| compound | symmetry | system | theory | mean atomic volume [Å³ per atom] | measured |
|---|---|---|---|---|---|
| Rb2NaP | P6_3/mmc | ε_biax = +0.75% in the (0001) plane | PET-OMAD-S (machine-learned potential) | 33.3 | - |
| potassium lithium tungstate | I-4 | - | vdW-DF3-opt2 | 16.7 | - |
| ZnTe | P63mc | - | LDA | 26.7 | ZnTe (F-43m): volume = 28.22 Å³/atom (diffraction) |
| SrMgCu2Cd2 | P-3m1 | - | GGA-PBEsol | 21.4 | - |
| CsAlSe3 | Cc | - | AM05 | 34.1 | - |
| MgTiGa2 | P4/mmm | uniaxial strain ∥ [001]: +0.8% | MS2 | 16.2 | - |
| Ba2InBiO6 | R-3 | - | TM | 15.3 | - |
| NaAlS2 | I-4m2 | - | revTPSS | 20.4 | - |
| KAuO | I4/mmm | - | HISS | 21.9 | - |
| Ti2CuAl3 | R-3m | ε_biax = +1.5% in the (11-20) plane | MACE-MPA-0 (machine-learned potential) | 15.6 | - |
| cubic trisodium antimonide | Fm-3m | - | MACE-MPA-0 (machine-learned potential) | 26.3 | Na3Sb (P63/mmc): volume = 29.48 Å³/atom (diffraction) |
| ordered Cd0.75Zn0.25Te | Amm2 | uniaxial strain ∥ [100]: +1.5% | r²SCAN | 33.7 | - |
| MgY2Rh | P4/mmm | - | r²SCAN | 24.0 | - |
| WVPd4 | P4/mmm | - | r²SCAN | 14.6 | - |
| Sr2BiCl | R-3m | - | r²SCAN | 35.7 | - |
| glaserite-type K3NaMo2O8 | P-3m1 | - | r²SCAN | 16.9 | K3NaMo2O8 (C2/c): volume = 17.14 Å³/atom (290 K, diffraction) |